Calculated properties

* β-gallium selenide (P63/mmc), free-standing 2D crystal, 3-layer stack: PBE+D3(BJ) valence band maximum below the vacuum level 5.30 eV [measured: GaSe (phase not stated): ionisation energy = 5.4 eV]
* rock-salt sodium chloride(110) surface, film 7.9 angstroms in thickness: revPBE valence band maximum below the vacuum level 6.22 eV [measured: NaCl (Fm-3m): ionisation energy = 8.54 eV (photoelectric threshold)]
* CdI2-type hafnium diselenide, free-standing 2D crystal, number of layers: 1: LDA valence band maximum below the vacuum level 5.73 eV
* ordered Mg0.8Cd0.2Se(11-20) surface (R3m), film 6.4 angstroms in thickness: AM05 valence band maximum below the vacuum level 5.70 eV
* Ga2AsSb (P3m1), (11-20) surface, 8.3 Å film: r2SCAN+rVV10 valence band maximum below the vacuum level 5.18 eV
* PbSb2O6-type strontium metaantimonate(11-20) surface, film 8.0 angstroms in thickness: HSE06 valence band maximum below the vacuum level 8.31 eV
* GeSiO4 (Cmmm), (100) surface, 6.1 Å film: PBE valence band maximum below the vacuum level 8.15 eV
* B2 potassium chloride(110) surface, film 8.1 angstroms in thickness: PBEsol valence band maximum below the vacuum level 5.54 eV [measured: KCl (Fm-3m): ionisation energy = 8.6 eV (slow-electron absorption)]
* Ti2N2O (Cmc21), (010) surface, 6.0 Å film: PBEsol valence band maximum below the vacuum level 4.83 eV
* tantalum(V) nitride (Ta3N5), (001)-cut slab, about 10 Å thick, with niobium in place of the outermost tantalum: PBE valence band maximum below the vacuum level 4.57 eV
* titanium disulfide (TiS2) (P63/mmc), free-standing 2D crystal, 2-layer stack: PBE+D3(BJ) valence band maximum below the vacuum level 6.48 eV
* MgTe, (10-10) film, about 12 Å thick, with Se for the outermost Te: HSE06@PBE valence band maximum below the vacuum level 6.32 eV
* LaCuOTe (P4/nmm), (100) surface, 8.4 Å film: PBE valence band maximum below the vacuum level 3.16 eV
* WSSe (Cm), free-standing 2D crystal, 3-layer stack: LDA (remark: doubtful) valence band maximum below the vacuum level 5.25 eV
* silicon-I(111) surface, d_slab = 18.9 Å, hydrogen termination: HSE06@PBE valence band maximum below the vacuum level 5.05 eV
* ordered Hf0.5Ti0.5SSe, free-standing 2D crystal: AM05 valence band maximum below the vacuum level 5.54 eV
* SnSi2Ge3 (P3m1), (11-20) surface, 4.1 Å film, hydrogen-capped: PBEsol valence band maximum below the vacuum level 4.95 eV
* wurtzite GaN (P63mc), (10-10) surface, 5.6 Å film: PBE valence band maximum below the vacuum level 5.71 eV [measured: GaN (P63mc): ionisation energy = 7.5 eV (p-type; sum of electron affinity and band gap)]
* skippenite (Bi2Se2Te) (R-3m), free-standing 2D crystal, 2-layer stack: HSE06@PBE valence band maximum below the vacuum level 5.73 eV
* barium zirconate (BaZrO3) (I4/mcm), (100) face, film 6.0 angstroms in thickness: r2SCAN valence band maximum below the vacuum level 4.95 eV
* ordered Ga0.5Al0.5As(010) surface (Cm), film 10.0 angstroms in thickness: PBEsol valence band maximum below the vacuum level 5.31 eV
* BiSbSe3, sheet: LAK valence band maximum below the vacuum level 5.65 eV
* ScInO3 (R-3), (0001) surface, 4.8 Å film: LDA valence band maximum below the vacuum level 5.70 eV
* boron nitride (BN) (Fmm2), free-standing 2D crystal, 4-layer stack: rev-vdW-DF2 valence band maximum below the vacuum level 5.86 eV